formula; space group; case; theory; remark; result; experimental value
C54 TiSi2; Fddd; +1% uniaxial strain along [001]; PET-OMat-S (machine-learned potential); -; "elastic strain energy 1.431 meV atom⁻¹; uniaxial stress (tension positive) 3.241 GPa"; -
Pb2TeS; P4/mmm; -; PET-OMAD-S (machine-learned potential); -; formation enthalpy -0.4 eV/atom; -
MgF2; Pa-3, No. 205; pressure: 10 GPa; DFT-r2SCAN; doubtful; harmonic average of the effective mass of holes over crystal directions 2.834 m0; -
ordered Zr0.5Ti0.5H; Pm, No. 6; (001) plane strained biaxially by +0.75%; PET-MAD-S 1.6 (machine-learned potential); -; volume per atom 12 Å³/atom; -
half-Heusler ScNiBi; -; (001) in-plane biaxial strain of -2.4%, no out-of-plane cell relaxation; SevenNet-0 (machine-learned potential); -; softest optical mode frequency at q = 0 (negative if unstable) 144.7 cm^-1; -
ZrSi3O8; R3m; at 0.5 GPa; WC; -; volume per atom 20 Å³/atom; -
ordered LiCl0.75Br0.25; C2/m, No. 12; (010) plane strained biaxially by +2.4%; GW (G0W0@PBE); -; calculated minimum vertical band gap 7.784 eV; -
TaNBr; P-3m1; -; PBE+D3(BJ); -; "unit cell dimension a 3.207 Å; unit-cell parameter c 23.36 Å; D_calc 8.773 g cm⁻³; mean distance to the closest neighbouring atom 2.333 Å"; -
Cs2LiInCl6; Fm-3m, No. 225; -; AM05; -; volume per atom 28 Å³/atom; Cs2LiInCl6 (R-3m): volume = 28.02 Å³/atom (diffraction)
Sn3MgO4; -; 2D sheet, -0.75% equibiaxial in-plane strain; DFT-PBEsol; -; "elastic strain energy 1.235 meV atom⁻¹; average in-plane stress (tensile positive) -0.649 N/m"; -
SnO2; Fddd; -; PBE+D3; doubtful; harmonic average of the effective mass of holes over crystal directions 3.328 m0; -
Sr2ZrSnO6; I4/m, No. 87; uniaxially strained by +0.8% along [001]; LAK; -; calculated band gap E_g 5.0 eV; -